Computed values

Ba4GaTaO8 [C2/m], +2.4% uniaxial deformation along [100]; DFT (PBE); volume: 16 Å³ per atom
Ta2MoCo9 [R-3m]; PET-OMat-S (machine-learned potential); volume: 12 Å³ per atom
SnGe4Se3Te2 [R3m]; DFT (PBEsol); ΔHf: -0.2 eV atom⁻¹
ZrRuPBr [Pmm2]; DFT (PBE); Fermi-surface average of vF: 4.806 10⁵ m/s
SrAl2HfO6 [P4/mmm]; DFT (r2SCAN); CBM effective mass: 0.60 m0
face-centered cubic La; DFT (PBE); bulk modulus: 25 GPa; vs measured: bulk modulus = 23.1 GPa (fcc)
NiAgSe2S2 [P2/m]; PET-OMat-S (machine-learned potential) (remark: without LO-TO splitting); highest-frequency Γ mode without LO–TO splitting: 437 cm⁻¹
CuZnPI [Pmm2], at 1 GPa; DFT (PBEsol); volume: 22 Å³ per atom
HfPdS4 [P2/m]; DFT (PBE) (remark: doubtful: the gap is so narrow that the bands may be crossed or inverted); calculated smallest valence-to-conduction band gap at the same k-point: 0.456 eV
Rb2Sn2O3 [R-3m], +0.5% (0001) biaxial strain; AM05 (remark: doubtful: the differences between the cells may be largely numerical noise or rounding); mh* (harmonic average over directions): 0.253 m0
IrCuAl2 [P4/mmm]; PET-MAD-S 1.6 (machine-learned potential); lowest zone-center optical phonon frequency (negative if imaginary): 118.2 cm⁻¹
LiI [Fm-3m]; DFT (PBEsol) (remark: without LO-TO splitting); highest-frequency Γ mode without LO–TO splitting: 161 cm⁻¹; vs measured: LiI (Fm-3m): highest zone-centre phonon = 144 cm⁻¹ (film, far-infrared transmission)
berlinite AlPO4 [P3221], +2.25% shear strain between [0001] and [11-20]; CHGNet 0.3.0 (machine-learned potential); E_strained − E_unstrained: 0.672 meV per atom; shear stress component: 0.701 GPa
B6Sb [R-3m]; RPBE+D3; CBM effective mass: 0.22 m0
KLiTa2O6 [R3], under an applied pressure of 3 GPa; SCAN; calculated band-gap energy: 3.4 eV
LuAlO3 [P6_3/mmc], -0.5% (10-10) biaxial strain; PET-OMAD-S (machine-learned potential); volume: 11 Å³ per atom